DFT results

According to rev-vdW-DF2, BN in P-6m2, No. 187 (biaxially strained by +1% in the (0001) plane) has an average volume per atom of 9 Å³ per atom. When unstrained BN (F-43m) is measured, the volume is 5.91 Å³/atom (diffraction). According to PBE, a sheet of SnGeSeTe has an in-plane ⟨Y_2D⟩ of 26.66 N/m. According to SevenNet-l3i5 (machine-learned potential), Zn4GeSiO8 in I-4 (remark: without LO-TO splitting) has an ω_max(Γ) of 850 cm⁻¹. At the PBEsol level, Ti3Ga in I4/mmm shows an average volume per atom of 16 Å³ per atom. In experiments on Ti3Ga (P63/mmc), the volume is 16.54 Å³/atom (diffraction). According to PBE+U, an ultrathin sheet of CoCl2 (uniaxial ΔL/L_0 = +2% along the in-plane direction orthogonal to a shortest lattice vector) has a calculated E_g of 2.6 eV. At the SevenNet-l3i5 (machine-learned potential) level, Ni2OSe in R-3m shows an elastic stiffness coefficient c44 of 60.89 GPa, a Poisson's ratio (Voigt–Reuss–Hill average) of 0.363, an aggregate compressional wave velocity V_P of 5.587 km/s, a polycrystalline shear wave velocity of 2.594 km/s and a Debye temperature derived from elastic moduli of 374.7 K. According to PBEsol, In6P3As2Sb in P-4m2, No. 115 (uniaxial strain ε = -1.2% along [110]) has an average volume per atom of 28 Å³ per atom. According to PET-MAD-S 1.6 (machine-learned potential), AgAlB4C4 in P2/m, No. 10 has a bulk modulus B_0 of 151 GPa. At the PBEsol level, LaPd2Si3 in P6/mmm, No. 191 (using the LaPd2Ga3 cell parameters) shows a calculated E_g of 0.0 eV. At the WC level, an ultrathin sheet of Hf2VSe6 (isotropic in-plane strain of +1%) shows a mean density of states in a window of roughly ±0.2 eV centred on E_F of 0.555 states/eV per atom, a near-E_F spin polarization of 85.15 % and a largest on-site spin moment of 1.222 μ_B. At the PET-OMat-S (machine-learned potential) level, LaScO3 in P3m1, No. 156 (remark: without LO-TO splitting) shows an ω_max(Γ) of 578 cm⁻¹. According to HSE06@PBE, Al4Br7 in R-3m has a calculated minimum direct band gap of 3.239 eV.